Computed values

When Ga$_{3}$N$_{2}$P (#186) is calculated with DFT-PBE (remark: doubtful: it includes the strain energy of another functional's geometry), the formation energy per atom is -0.2 eV/atom.
When tin(IV) nitride (#220) is calculated with DFT-PBEsol, the calculated density is 6.688 g/cc, the average nearest-neighbour interatomic distance is 2.059 Å, the lattice constant a is 7.425 Å and the Sn-site bond length averaged over the 4 nearest neighbours is 2.059 Å. Experimentally, Sn3N4 (γ, spinel, Fd-3m) has a density of 7.42 g/cm³.
When Zr$_{3}$VS$_{2}$Se$_{6}$ (#6) (keeping the HfZr$_{3}$S$_{2}$Se$_{6}$ lattice) is calculated with PBE+D3(BJ), the magnetization M is 0.1 Bohr magnetons per atom.
When BST50 (#225) (+3% uniaxial strain parallel to [111]) is calculated with CHGNet 0.3.0 (machine-learned potential), the strain energy per atom is 7.621 meV per atom and the longitudinal stress in uniaxial tension (+) or compression (−) is 6.429 GPa.
When MnPdCo2 (P4mm) is calculated with DFT-PBE, the atomic volume is 13 Å³/atom.
We ran DFT-PBE on rock-salt lanthanum bismuthide (keeping the LaSb lattice) and found that its bulk modulus is 57 GPa. As measured, LaBi (rock salt (B1), Fm-3m) has a bulk modulus of 52 GPa (powder, high-pressure synchrotron XRD).
When Ga$_{2}$AuFe (#123) is calculated with DFT-PBE (remark: doubtful: it includes the strain energy of another functional's geometry), the formation energy per atom is 0.0 eV/atom.
When palladium (#225) is calculated with DFT-PBEsol, the lattice constant a is 3.877 Å, the calculated density is 12.13 g/cc, the average nearest-neighbour interatomic distance is 2.741 Å, the shortest Pd nearest-neighbour distance is 2.741 Å and the d$_{max}$ from Pd to its first coordination shell is 2.741 Å. In the lab, it shows a = 3.891 Å (fcc, powder, 298 K, X-ray diffraction) and a density of 12 g/cm³ (cubic, 293 K).